Calculated properties

ordered GaTe0.25Se0.75 (P3m1), point defect S_Se (site 2 of 3), substitution level 1/12
functional: LDA
remark: doubtful: it includes the strain energy of another functional's geometry
substitution energy: -0.28 eV

Al3AsSb2 (Imm2), (010) surface, 12.7 Å film
functional: HSE06
electron affinity: 4.00 eV

(100)-oriented HInO2 surface (Pmn2_1), 8.2 Å thick film
functional: PBE
electron affinity: 4.59 eV

ordered CdS0.5Se0.5 (R3m), point defect P_S, substitution level 1/7
functional: PBE
remark: doubtful: the moment doesn't fit the electron count, so bands are partly filled on this k-mesh
net spin moment of the cell: 0.773 μB
largest spin moment on one atom: 0.262 μB

Ga5As3Sb2 (Cm), (010) surface, 8.4 Å film
functional: PBE+D3(BJ)
remark: doubtful: it includes the strain energy of another functional's geometry
surface energy: 0.72 J/m²

WMoS4 (P-6m2)
functional: optB88-vdW
calculated widest gap near the Fermi level: 0.803 eV
calculated gap between filled and empty levels: 0.803 eV
experimental value: WMoS4 (alloy, P63/mmc): band gap 1.4 eV (photoluminescence at ambient conditions)

GeS, 2D form
functional: PBE
ionization potential: 5.01 eV

(001)-oriented Co surface (Fd-3m), 7.6 Å thick film
functional: PBE
net moment: 1.80 μB per atom

(110)-oriented c-BAs surface, 20.4 Å thick film
functional: HSE06@PBE
ionization potential: 5.42 eV

(110)-oriented PdNi3 surface (Pmmm), 6.2 Å thick film
functional: MEAM (force field)
surface energy: 1.50 J/m²

(010)-oriented Ca4CTeI2 surface (C2/m), 10.4 Å thick film
functional: PBE
surface energy: 0.43 J/m²

NiFe (P-6m2), (11-20) surface, 8.6 Å film
functional: optB88-vdW
work function: 4.04 eV

PdSeS (P2_1/c), point defect Se_S^×, 24-atom supercell, elemental reference states
functional: RPBE
remark: doubtful: it includes the strain energy of another functional's geometry
defect formation energy: 0.32 eV

TaTi3Si4 (Pmmm), point defect V_Si^× (site 1 of 2), 32-site supercell
functional: PBEsol
mean outward shift of the defect site's first shell of neighbours: -0.030 Å
largest shift of a host atom: 0.087 Å

Cs2PbSnI6 (P4/mmm)
functional: PBE
calculated band gap: 0.84 eV
experimental value: Cs2PbSnI6 (alloy, Pnma): band gap 1.35 eV (film, optical absorption onset)

(110)-oriented W6C5 surface (C2/m), 13.1 Å thick film
functional: LDA
remark: doubtful: it includes the strain energy of another functional's geometry
surface energy: 2.47 J/m²